Calculated properties

With LDA, we obtain for FeB [Cmcm] a density of states N(E) averaged over approximately EF ± 0.2 eV of 0.827 states/eV per atom, an average electron speed at the Fermi level of 2.416 10⁵ m/s, a spin polarization near the Fermi level of -57.53 % and a max. atomic spin moment ms of 1.093 μB. When FeB (Pnma) is measured, the ordered moment is 1.1 μB (for Fe, 4 K, magnetisation).

With LDA, we obtain for a 2D slab of In2TeSe [Cm] (2 layers) (remark: doubtful) an electron affinity χ of 4.40 eV.

With PBE+D3(BJ), we obtain for a 2D slab of TaMoSe4 [C2/m] (2 layers) a vacuum work function of 5.43 eV.

Calculations on manganese substituting for niobium (MnNb) in L21 NbNi2Al (1 in 8) with WC yield a density of states N(E) averaged over approximately EF ± 0.4 eV of 0.721 states/eV per atom, a spin polarization near the Fermi level of 0.63 %, a cell spin magnetic moment of 3.032 μB and a max. atomic spin moment ms of 3.358 μB.

Calculations on AuCuSn2 [Imm2] with PET-OMat-S (machine-learned potential) yield a bulk elastic modulus of 75 GPa.

Calculations on potassium substituting for lanthanum (KLa) (8-fold site) in La5Pb3 [P63/mcm] (1 in 20) with r²SCAN yield a density of states N(E) averaged over approximately EF ± 0.4 eV of 0.787 states/eV per atom.

Calculations on GaAl2P3 (010) [Imm2] (11.6 Å film) with PET-OMat-S (machine-learned potential) yield an E_surf of 0.92 J m⁻².

Calculations on GaAlSe3 [R32] with LDA yield a bulk elastic modulus of 76 GPa.

Calculations on Fe2CoAl (110) [P4/mmm] (5.8 Å film) with MACE-MPA-0 (machine-learned potential) yield an E_surf of 1.94 J m⁻².

Calculations on Heusler MnFe2Si (110) (7.7 Å film) with PET-OMat-S (machine-learned potential) yield an E_surf of 2.25 J m⁻².

With MACE-MPA-0 (machine-learned potential), we obtain for CdPdO2 [Pmna] a lowest q = 0 optical phonon frequency ν_opt (minus sign if imaginary) of 38.95 cm-1.

Calculations on Ga3PN2 [Cmc21] with PET-OMat-S (machine-learned potential) yield a formation enthalpy of -0.36 eV per atom.

With PBE, we obtain for TaW5Nb2C6 [Pm] a calculated Eg of 0.00 eV.

With PBEsol, we obtain for C substituting for N (site 2 of 4) in α-Si3N4 [P31c] (1 in 16) an energy of substitution of 3.54 eV.

Calculations on Mg2ZnO3 (001) [I4/mmm] (6.3 Å film) with LDA (remark: doubtful: it includes the strain energy of another functional's geometry) yield an E_surf of 1.17 J m⁻².

With r2SCAN+D3(BJ), we obtain for SnGeS4 [P2/m] (remark: doubtful: it includes the strain energy of another functional's geometry) a formation enthalpy of -0.45 eV per atom.